According to r2SCAN, ScPt (space group Pnma) has an atomic volume of 18.5 Å³ per atom. In experiments on ScPt (Pm-3m), the volume is 17.48 Å³/atom (diffraction). At the r2SCAN level, Fe3CoB2 (space group Fmm2) shows a density ρ of 7.63 g/cm3, a ΔE vs. competing phases of 16 meV/atom, an E_coh of 5.42 eV per atom and a DOS at the Fermi level of 0.50 per eV per atom. According to r²SCAN+rVV10, mitrofanovite Pt3Te4 has an atomic volume of 23.7 Å³ per atom. Experimentally, it has a volume of 23.21 Å³/atom (diffraction). According to r²SCAN+D4, monoclinic GeAs (space group C2/m) has an atomic volume of 23.8 Å³ per atom. At the r2SCAN level, Ti4GaC3 (space group P63/mmc) shows a density ρ of 5.18 g/cm3, a ΔE vs. competing phases of -3 meV/atom, an E_coh of 6.49 eV per atom and a DOS at the Fermi level of 0.22 per eV per atom. At the r2SCAN level, YIrSi (space group Pnma) shows a B_0 of 152 GPa. According to r2SCAN, ReNi2Ir3 (space group P-62m) has a computed electronic band gap of 0.00 eV. At the r2SCAN level, LiZnF3 (space group Pnma) shows a density ρ of 4.22 g/cm3 and an E_coh of 3.93 eV per atom. According to HSE06, SrBiS2F (space group P4/nmm) has a computed electronic band gap of 1.22 eV. In experiments on SrBiS2F (P4/nmm), the band gap is 1.07 eV (tetragonal layered, powder, optical absorption). According to r²SCAN+rVV10, MnReO2Cl4 (space group I4/m) has a maximum atomic magnetic moment μ_max of 3.78 μ_B, a net magnetization of 0.00 T and an energy advantage of parallel spin alignment over the best alternative arrangement of -31.9 meV per magnetic atom. At the r2SCAN level, Na2ZnAl2O5 (space group C2/m) shows a ΔE_f of -2.53 eV per atom. At the PBE+U level, MnV2O5 (space group C2/c) shows an atomic volume of 11.1 Å³ per atom.